Simulation summary

r2SCAN run on ZrCs2Se3 (space group #63) finished: ε_elec from r2SCAN = 4.47
r2SCAN run on CaSiTeO6 (space group P312) finished: ε_elec from r2SCAN = 3.22
r2SCAN run on In3CdAsTe4 (space group #1) finished: ε_elec from r2SCAN = 9.26
r2SCAN run on TaLaN3 (space group #14) finished: ε_elec from r2SCAN = 10.16
r2SCAN run on Cu2GaBS4 (space group I-4) finished: ε_elec from r2SCAN = 7.51
r2SCAN run on antifluorite Mg2Ge (space group Fm-3m) finished: ε_elec from r2SCAN = 13.03 [expt.: electronic permittivity 13.9]
r2SCAN run on InZn2CuSe4 (space group #121) finished: ε_elec from r2SCAN = 8.10
r2SCAN run on alpha-Al2O3 (space group #167) finished: ε_elec from r2SCAN = 3.06 [expt.: electronic permittivity 3.1 (single crystal, 300 K)]
r2SCAN run on ordered Ta0.5Nb0.5O2 (space group #109) finished: ε_elec from r2SCAN = 11.51
r2SCAN run on ordered Zr0.75Ti0.25O2 (space group #215) finished: ε_elec from r2SCAN = 5.32
r2SCAN run on CdS2O3·2H2O (space group #14) finished: ε_elec from r2SCAN = 3.01
r2SCAN run on monazite LaPO4 finished: ε_elec from r2SCAN = 3.34
r2SCAN run on PdMgF6 (space group #148) finished: ε_elec from r2SCAN = 2.80
r2SCAN run on InZn2AgTe4 (space group #121) finished: ε_elec from r2SCAN = 8.73
r2SCAN run on Al2ScYC2O2 (space group #166) finished: ε_elec from r2SCAN = 7.34
r2SCAN run on scheelite-type ReRbO4 finished: ε_elec from r2SCAN = 2.65
r2SCAN run on ordered BeSe0.75S0.25 (space group #115) finished: ε_elec from r2SCAN = 5.43
r2SCAN run on BeCu2GeSe4 (space group #82) finished: ε_elec from r2SCAN = 9.83
r2SCAN run on Sc2Zr5O13 (space group R3) finished: ε_elec from r2SCAN = 4.87
r2SCAN run on Bi2Ca3Ge3O12 (space group #230) finished: ε_elec from r2SCAN = 4.10
r2SCAN run on InMgAgSe3 (space group #8) finished: ε_elec from r2SCAN = 6.38
r2SCAN run on NaGeSbTe3 (space group #156) finished: ε_elec from r2SCAN = 19.89
r2SCAN run on GaPO4 (space group I-4) finished: ε_elec from r2SCAN = 2.37 [expt.: GaPO4 (P3121): electronic permittivity 2.57 (optical)]
r2SCAN run on VCa3N3 (space group #63) finished: ε_elec from r2SCAN = 7.39